PBEsol run on orthorhombic tridymite (SiO2) [C222_1], (001) biaxial strain, ε = +1% finished: volume per atom = 15.6 Å³/atom [observed: unstrained SiO2 (C2221): volume 15.08 Å³/atom (diffraction)]
PBEsol run on CaAu2AgZn2 [P-3m1] finished: volume per atom = 18.5 Å³/atom
PET-MAD-S 1.6 (machine-learned potential) run on monoclinic GaNbO4 [C2/m] finished: κ_l,avg (300 K) = 7.776 W m⁻¹ K⁻¹, average lattice thermal conductivity of the isotopically pure crystal at 300 K = 7.788 W m⁻¹ K⁻¹
r2SCAN+SOC run on hexagonal Mo2BGe [P6_3/mmc] finished: near-Fermi-level density of states (DOS, window half-width ≈ 0.2 eV) = 0.416 states/eV per atom
HISS run on orthorhombic Zr3SiSe [Cmcm], (001) biaxial strain, ε = +1.6% finished: volume per atom = 20.8 Å³/atom
PBEsol run on LaYCd2 [Fm-3m] finished: c44 = 33.46 GPa, free-carrier plasma energy averaged over all directions = 2.934 eV, orientationally averaged ρλ figure of merit = 14.67 10⁻¹⁶ Ω m², Poisson's ratio (Voigt–Reuss–Hill average) = 0.340, longitudinal sound speed in the polycrystalline material = 3.428 km/s, polycrystalline transverse sound velocity = 1.690 km/s
PBEsol run on monoclinic Ca3Al2GaSi2NbO14 [C2] finished: static dielectric constant = 21.8
HSE12s run on orthorhombic HfZrTi4 [Immm] finished: calculated bandgap = 0.00 eV
r2SCAN run on monoclinic KGeH3 [P2_1/m] finished: one-third of the trace of the high-frequency dielectric tensor = 3.514, static refractive index n(0) averaged over directions = 1.875
r2SCAN+D3(BJ) run on VOCl [Pmmn] finished: maximum atom-resolved spin moment = 1.641 μ_B [observed: ordered moment 1.48 μB (orthorhombic, for V, 4 K)]
PBEsol run on InGaBAs3 [Imm2] finished: Voigt–Reuss–Hill shear modulus = 41.07 GPa, Hill-averaged Young's modulus = 104.7 GPa, Poisson's ratio (Voigt–Reuss–Hill average) = 0.275, Vickers hardness (empirical model) = 6.201 GPa, longitudinal sound speed in the polycrystalline material = 4.885 km/s, polycrystalline transverse sound velocity = 2.723 km/s
PBEsol run on infinite-layer LaNiO2 finished: magnetic moment = 0.02 μB per atom
r2SCAN run on tetragonal BeZn3Te4 [P-4m2], (100) biaxial strain, ε = +2.4% (remark: without LO-TO splitting) finished: highest optical phonon frequency at Γ = 442 cm^-1
r2SCAN run on rhombohedral Cd3HgSb4As4 [R3m] finished: near-Fermi-level density of states (DOS, window half-width ≈ 0.4 eV) = 0.371 states/eV per atom, largest normal-mode wavenumber at the simulation cell's Brillouin-zone center = 173.9 cm^-1
HSE06 run on rhombohedral PtNiGe2Si2 [R-3m] finished: near-Fermi-level density of states (DOS, window half-width ≈ 0.2 eV) = 0.269 states/eV per atom
vdW-DF2 run on cubic IrPt3Si8 [Pm-3m] finished: lowest q = 0 optical phonon frequency ν_opt (minus sign if imaginary) = 89.90 cm^-1